Computed values

crystal & space group & functional & result & measured \\
\hline
Pt$_{5}$Ni$_{5}$Y$_{2}$ & Pmmm & r2SCAN meta-GGA & magnetisation μ$_{0M}$ 0.21 T; DOS spin polarization at E$_{F}$ -37 % & - \\
AcCo$_{3}$Tl$_{2}$F$_{12}$ & R$\bar{3}$ & r2SCAN+U & magnetisation μ$_{0M}$ 0.42 T; DOS spin polarization at E$_{F}$ -100 % & - \\
Ta$_{2}$NiO$_{6}$ & P321 & r2SCAN+U & magnetisation μ$_{0M}$ 0.079 T & - \\
Rh$_{4}$Fe$_{3}$Mg & Pmmm & r2SCAN meta-GGA & magnetisation μ$_{0M}$ 1.45 T; DOS spin polarization at E$_{F}$ -43 % & - \\
K7ZrP4 & Pmn21 & r2SCAN+rVV10 & magnetisation μ$_{0M}$ 0.032 T; DOS spin polarization at E$_{F}$ -100 % & - \\
CsTi3Si2O(PO4)6 & C2/c & r2SCAN+U & magnetisation μ$_{0M}$ 0.023 T & - \\
CaCu5-type Ni$_{5}$La & - & r2SCAN meta-GGA & magnetisation μ$_{0M}$ 0.25 T; DOS spin polarization at E$_{F}$ -56 % & - \\
Cr$_{2}$Se$_{2}$BrCl & Pmm2 & r2SCAN+rVV10 & magnetisation μ$_{0M}$ 0.52 T & - \\
PuMnMg$_{2}$O$_{6}$ & R3 & r2SCAN+U & magnetisation μ$_{0M}$ 0.73 T & - \\
C$_{14}$H$_{14}$MnN$_{2}$O$_{5}$S$_{2}$ & C2/c & r2SCAN+rVV10 & magnetisation μ$_{0M}$ 0.15 T & - \\
Sr2CoFeO6 & Cmmm & r2SCAN+U & magnetisation μ$_{0M}$ 0.72 T; DOS spin polarization at E$_{F}$ 50 % & SrFe0.5Co0.5O3 (alloy, Pm-3m): saturation moment per atom = 0.6 μB \\
Pt$_{4}$IrNi$_{3}$ & I4/mmm & r2SCAN meta-GGA & magnetisation μ$_{0M}$ 0.41 T; DOS spin polarization at E$_{F}$ -44 % & - \\
MnBaCl$_{6}$ & C2/c & r2SCAN+U+rVV10 & magnetisation μ$_{0M}$ 0.17 T & - \\
Ba$_{6}$AsP$_{2}$O & P2$_{1}$/c & r2SCAN+rVV10 & magnetisation μ$_{0M}$ 0.034 T; DOS spin polarization at E$_{F}$ 95 % & - \\
LuScCoSi2 & C2/m & r2SCAN meta-GGA & magnetisation μ$_{0M}$ 0.065 T; DOS spin polarization at E$_{F}$ 32 % & - \\
Pd$_{5}$RhFe$_{6}$ & Immm & r2SCAN meta-GGA & magnetisation μ$_{0M}$ 1.54 T; DOS spin polarization at E$_{F}$ -65 % & - \\
ReCoRa$_{2}$O$_{6}$ & Fm$\bar{3}$m & r2SCAN+U & magnetisation μ$_{0M}$ 0.17 T & - \\
Al$_{2}$Zn$_{7}$Hf$_{3}$ & R$\bar{3}$m & r2SCAN meta-GGA & magnetisation μ$_{0M}$ 0.009 T; DOS spin polarization at E$_{F}$ 13 % & - \\
Cd$_{2}$NaFr$_{3}$F$_{9}$ & P$\bar{3}$m1 & r2SCAN meta-GGA & magnetisation μ$_{0M}$ 0.042 T; DOS spin polarization at E$_{F}$ -100 % & - \\
AgMnLaSi$_{2}$ & I$\bar{4}$m2 & r2SCAN meta-GGA & magnetisation μ$_{0M}$ 0.49 T; DOS spin polarization at E$_{F}$ -39 % & - \\
CrMn2Rh9 & P4/mmm & r2SCAN meta-GGA & magnetisation μ$_{0M}$ 0.10 T; DOS spin polarization at E$_{F}$ 21 % & - \\
RuFeY$_{2}$Si$_{2}$ & P$\bar{4}$m2 & r2SCAN meta-GGA & magnetisation μ$_{0M}$ 0.032 T; DOS spin polarization at E$_{F}$ 10 % & - \\
Cs2Ni3PuF12 & C2/m & r2SCAN+U & magnetisation μ$_{0M}$ 0.078 T & - \\
Fe$_{2}$Mn$_{3}$Si$_{3}$ & P6$_{3}$/mcm & r2SCAN meta-GGA & magnetisation μ$_{0M}$ 1.54 T; DOS spin polarization at E$_{F}$ -21 % & - \\
PuAgNa$_{2}$Br$_{6}$ & P2$_{1}$/c & r2SCAN+U & magnetisation μ$_{0M}$ 0.20 T & - \\
Nb3VIr4 & P2/m & r2SCAN meta-GGA & magnetisation μ$_{0M}$ 0.074 T; DOS spin polarization at E$_{F}$ 4 % & - \\
CuPt$_{3}$Pd$_{6}$ & P2$_{1}$/m & r2SCAN meta-GGA & magnetisation μ$_{0M}$ 0.16 T; DOS spin polarization at E$_{F}$ -19 % & - \\
La8CoPdPt2 & P2/m & r2SCAN meta-GGA & magnetisation μ$_{0M}$ 0.019 T; DOS spin polarization at E$_{F}$ 1 % & - \\
NpAc$_{2}$Rb$_{3}$Se$_{6}$ & C2/m & r2SCAN+rVV10 & magnetisation μ$_{0M}$ 0.11 T & - \\
CuMg31O32 & Pm-3m & r2SCAN meta-GGA & magnetisation μ$_{0M}$ 0.020 T & - \\
Ti$_{2}$CeLaO$_{6}$ & Pmn2$_{1}$ & r2SCAN+U & magnetisation μ$_{0M}$ 0.28 T & - \\
SnAl$_{3}$Ba$_{4}$ & Pmm2 & r2SCAN meta-GGA & magnetisation μ$_{0M}$ 0.068 T; DOS spin polarization at E$_{F}$ 2 % & - \\